formula; space group; system; lab value; theory; remark; static dielectric constant
ZnTe; -; +2% biaxial strain in the (001) plane, other dimensions held; unstrained ZnTe (zincblende, F-43m): static permittivity = 10.1 (single crystal, clamped); PBE; doubtful; 13.0
tetragonal BaO2; -; -; static permittivity = 10.7 (298 K, at 2 MHz); PBEsol; -; 15.9
Cu2PbGeS4; I-4, tetragonal; -; -; PBEsol; doubtful; 15.1
GaAlN2; P3m1, trigonal; +2% uniaxial strain along [11-20], other dimensions held; -; PBEsol; -; 9.7
CdZn2S3; Imm2, orthorhombic; -; -; PBE; -; 9.8
Mg3ZnO4; Cmmm; +2.4% biaxial strain in the (001) plane; -; PBE; -; 17.8
rock-salt MgS; Fm-3m, cubic; +2% biaxial strain in the (001) plane, other dimensions held; unstrained MgS (rock salt, Fm-3m): static permittivity = 11; LDA; -; 16.6
Li8Se3O; Pm-3m; -; -; PBE; -; 27.4
AlAs; -; +4.5% shear strain between [110] and [001]; unstrained AlAs (F-43m): static permittivity = 10.06 (300 K); PBEsol; -; 11.6
tetragonal LiInO2; -; +1.2% biaxial strain in the (001) plane; -; PBEsol; -; 23.7
ferruccite (NaBF4); Cmcm; +2% biaxial strain in the (001) plane, other dimensions held; -; PBE; -; 5.6
ZnWO4; P2/c, monoclinic; -; static permittivity = 15 (microwave permittivity); PBEsol; -; 18.4
zinc-blende GaP; F-43m; -; static permittivity = 11.15 (single crystal); PBEsol; -; 12.7
YAlN2; P3m1, trigonal; -; -; PBEsol; -; 12.4
beta-Si3N4; P63/m, hexagonal; -; static permittivity = 7.9 (ceramic, hot-pressed, at 10 GHz); PBEsol; -; 8.3
zinc-blende AlP; -; -; static permittivity = 9.8 (300 K); PBE+D3; -; 10.2